formula & space group & system & theory & remark & result & observed \\
\hline
Sn3MgS4 & Pm-3m & - & PET-OMat-S (machine-learned potential) & - & shear modulus (VRH average) 28.69 GPa; Young's modulus (Voigt–Reuss–Hill average) 74.28 GPa; C11 136.0 GPa; C12 22.32 GPa; C44 17.47 GPa; VRH Poisson's ratio 0.294 & - \\
Ge2Bi2Te5 & - & sheet & revTPSS & - & average electron effective mass 0.10 m_e & - \\
GaNF & C2/m, no. 12 & - & hybrid DFT (HSE06) & - & calculated lowest direct band-gap energy E_dir 4.090 eV & - \\
rhombohedral perovskite BiAlO3 & - & biaxially strained by +2% in the (10-10) plane & GW (G0W0@HSE06) & doubtful: the step to a band edge, which was taken from another method's bands, may not hold here & calculated band gap Eg 4.40 eV & - \\
YTiNi & Pnma, no. 62 & in the unit cell of ScTiNi & HSE12s & - & N(E) within ~0.4 eV of EF 0.576 states/eV per atom & - \\
PbGe2SeTe2 & Cm, no. 8 & - & DFT (LDA) & - & hole eff. mass (directional harmonic avg.) 0.284 m_e & - \\
Ba2UCoS6 & Fm-3m, no. 225 & - & DFT-PBEsol & - & magnetic moment 0.10 μB per atom & - \\
ordered Ga0.8Al0.2P & R3m, no. 160 & biaxially strained by +1.6% in the (0001) plane & PET-OMAD-S+D3(BJ) (machine-learned potential) & - & strain energy per atom 5.695 meV atom⁻¹; average in-plane normal stress (+ tensile, − compressive) 2.824 GPa & - \\
W3Se4 & P63/m, no. 176 & - & DFT-PBEsol & - & incompressibility 78 GPa & - \\
chalcopyrite silver indium disulfide & - & uniaxial strain ∥ [110]: -1.5% & DFT-PBEsol & doubtful: the gap is so narrow that the bands may be inverted & hole eff. mass (directional harmonic avg.) 0.151 m_e & - \\
C4H6AuF6N2P & Pa-3, no. 205 & uniaxial strain ∥ [110]: +2% & r²SCAN+D3(BJ) & - & average volume per atom 11.4 Å³ per atom & unstrained C4H6AuF6N2P (Pa-3): volume 11.80 Å³/atom (90 K, diffraction) \\
Ba2La2O5 & P21/c, no. 14 & biaxially strained by -0.75% in the (001) plane & PBE0 & doubtful: the step to a band edge, which was taken from another method's bands, may not hold here & calculated lowest direct band-gap energy E_dir 6.066 eV & - \\
CdIn2SiO6 & R-3, no. 148 & - & DFT (r2SCAN) & - & average volume per atom 11.4 Å³ per atom & - \\
Sc4SiPS2 & Cmme, no. 67 & - & BEEF-vdW & - & N(E) within ~0.4 eV of EF 0.265 states/eV per atom & - \\
ordered Zr0.5Hf0.5Se2 & P2/m, no. 10 & - & r²SCAN+rVV10 & - & calculated band gap Eg 0.65 eV & - \\
chalcopyrite cadmium tin diarsenide & - & uniaxial strain ∥ [100]: +1% & optPBE-vdW & - & average volume per atom 30.0 Å³ per atom & - \\
OsCl4 & Cmmm & +1% biaxial strain in the (001) plane & HSE06+D3 & - & lattice parameter a 8.157 angstrom; cell parameter along the b axis 8.803 angstrom; c 3.582 angstrom; crystal density 4.287 g/cm^3; mean NN distance 2.302 angstrom; shortest bond length from Cl to its first coordination sphere 2.253 angstrom & OsCl4 (Cmmm): a = 7.929, b = 8.326, c = 3.56 Å (experimental cell quoted from Inorg. Chem. 16, on the paper's own axes); unstrained OsCl4 (cubic, P4332): density 4.38 g/cm³ \\
Cs2Hg2Te3 & C2/m, no. 12 & [100]–[010] shear strain: +3% & DFT (r2SCAN) & - & strain energy per atom 1.203 meV atom⁻¹; shear stress σs 0.295 GPa & - \\
PbHgZnSe3 & P3m1 & - & PET-OMat-S (machine-learned potential) & - & formation energy -0.38 eV atom⁻¹ & - \\
tristrontium diarsenide & P-3m1, no. 164 & - & DFT-PBEsol & - & formation energy -1.10 eV atom⁻¹ & Sr3As2 (phase not stated): formation enthalpy -147.3 kcal/mol (298 K) \\
SrMnNiGe2 & C2 & - & HISS & - & N(E) within ~0.4 eV of EF 0.295 states/eV per atom; spin polarization around the Fermi energy 16.88 %; maximum spin magnetic moment on a single atom 3.986 μ_B & - \\
MoIrRu3Ni3 & P-4m2 & - & DFT (r2SCAN) & - & C33 440.2 GPa; C44 154.4 GPa; VRH Poisson's ratio 0.306; polycrystalline longitudinal sound velocity 6.096 km s⁻¹; polycrystalline transverse sound velocity 3.224 km s⁻¹; Debye characteristic temperature from elastic data 459.1 K & - \\
ScInC3N6 & Cm, no. 8 & - & PET-OMat-S (machine-learned potential) & without LO-TO splitting & maximum zone-center phonon frequency (no LO-TO splitting) 2106 cm^-1 & - \\
Fe5Co5PtNi & Imm2 & -1% biaxial strain in the (001) plane & MACE-MPA-0 (machine-learned potential) & - & average volume per atom 12.0 Å³ per atom & - \\